In3GaAl2N6 [P3m1, #156] ((11-20) biaxial strain, ε∥ = +2.4%, ε⊥ = 0) was studied in HSE06@PBE, where its theoretical smallest valence-to-conduction band gap at the same k-point equals 1.349 eV.
Sr2RuNbO6 [P4/mmm, #123] was studied in SCAN, where its D(E) averaged from about 0.2 eV below to about 0.2 eV above EF equals 0.184 states/eV per atom and its largest local spin magnetic moment μ_spin equals 0.878 μB.
TiPdAgIn [F-43m, #216] (P = 4 GPa) was studied in PET-OMat-S (machine-learned potential), where its lowest ω_opt(Γ) (< 0 if imaginary) equals 109.0 cm-1.
NiCuAl [P3m1] was studied in MACE-MPA-0 (machine-learned potential), where its V/N equals 12.4 Å³ per atom.
Within DFT (PBEsol), ScYAl2O6 [P-3m1, #164] is found to have an electron band mass of 0.41 mₑ.
Within DFT-LDA, TaMoS2Te2 [P3m1, #156] is found to have a V/N of 20.8 Å³ per atom.
Within DFT (PBEsol), B2NP [Cm, #8] is found to have a formation energy from the elements of -0.40 eV atom⁻¹.
Within SevenNet-l3i5 (machine-learned potential), GaAlP2 [Cm] is found to have a V/N of 20.8 Å³ per atom.
Al3As2Sb [Imm2] was studied in DFT-LDA, where its electron band mass equals 0.33 mₑ.
cubic PbTiO3 [Pm-3m] (started as Pm-3m) was studied in SevenNet-0 (machine-learned potential), where its formation energy from the elements equals -2.32 eV atom⁻¹. Experiment gives PbTiO3 (P4mm) a formation enthalpy of -1191 kJ/mol (single crystal, 298 K, Knudsen effusion mass spectrometry with DSC heat capacities).
Within r2SCAN+D3(BJ), AlAs [P63mc, #186] (at the lattice parameters of AlP) is found to have a lowest ω_opt(Γ) (< 0 if imaginary) of 59.18 cm-1 and an average ε∞ of 7.963. Measurements on unstrained AlAs (sphalerite, F-43m) find an electronic permittivity of 8.16 (extrapolated to high frequency).
Li2NbPO6 [R3] was studied in DFT (PBEsol) (remark: doubtful), where its hole conductivity effective mass (directional harmonic mean) equals 2.886 mₑ.
Within PET-MAD-S 1.6 (machine-learned potential), CdSe [P3221] is found to have a formation energy from the elements of -0.68 eV atom⁻¹. In the lab, CdSe (P63mc) shows a formation enthalpy of -136 kJ/mol, or -0.7048 eV/atom.
Within SevenNet-0 (machine-learned potential), In2Al2P3As [R3m, #160] (biaxial ε∥ = -2.4%, (0001) plane) is found to have a strain energy per atom of 10.88 meV per atom and a mean in-plane stress (negative in compression) of -3.060 GPa.
Within DFT (PBE), In2GaAlO6 [R3, #146] (biaxial ε∥ = -1.6%, (0001) plane) is found to have a strain component in the direction normal to (0001) of 1.352 %.
Ga5YN6 [P3m1, #156] was studied in DFT (PBE), where its V/N equals 12.8 Å³ per atom.
WMo2ReS8 [P-6m2, #187] (uniaxial [11-20] strain of +3%) was studied in rVV10, where its D(E) averaged from about 0.4 eV below to about 0.4 eV above EF equals 0.270 states/eV per atom.
MgSiN2 [P3m1] (at 12 GPa) was studied in DFT (PBEsol), where its theoretical VBM–CBM gap equals 1.91 eV. Measurements on MgSiN2 (wurtzite-type superstructure, orthorhombic, Pna21) at ambient pressure find a band gap of 5.6 eV (powder, X-ray absorption and emission spectroscopy).
InGaAl2Sb4 [P1, #1] (P1 configuration, 58% heteroatomic pairs) was studied in DFT (PBEsol), where its formation energy from the elements equals -0.10 eV atom⁻¹.
Within AM05, Na2Mg3Te4 [P-43m, #215] is found to have a hole conductivity effective mass (directional harmonic mean) of 0.547 mₑ, a Hill shear modulus of 7.69 GPa, an E_VRH of 20.89 GPa, a C11 of 36.15 GPa and a C12 of 18.54 GPa.
Within PBE+D4, Ga2AsSb [P-4m2, #115] (P = 0.5 GPa) (remark: doubtful: the gap is so narrow that the bands may be crossed or inverted) is found to have a theoretical VBM–CBM gap of 0.02 eV. Experiment gives GaAs0.5Sb0.5 (alloy, F-43m) at ambient pressure a band gap of 0.81 eV.
Within DFT (PBE), RuCo3Si4 [R3, #146] (biaxial ε∥ = +2%, (0001) plane) is found to have a D(E) averaged from about 0.2 eV below to about 0.2 eV above EF of 0.616 states/eV per atom, a spin polarization near the Fermi level of -52.06 %, a largest local spin magnetic moment μ_spin of 0.285 μB and a mean in-plane stress (negative in compression) of 6.784 GPa.
Within rev-vdW-DF2, CrPtS4 [P2/m] (-0.75% uniaxial strain along [001]) is found to have a V/N of 17.4 Å³ per atom.
SnSi4C5 [R3m, #160] was studied in PET-OMAD-S+D3(BJ) (machine-learned potential), where its Hill shear modulus equals 144.9 GPa, its E_VRH equals 349.8 GPa, its C11 equals 410.6 GPa, its C12 equals 108.7 GPa, its C13 equals 66.44 GPa and its C33 equals 490.8 GPa.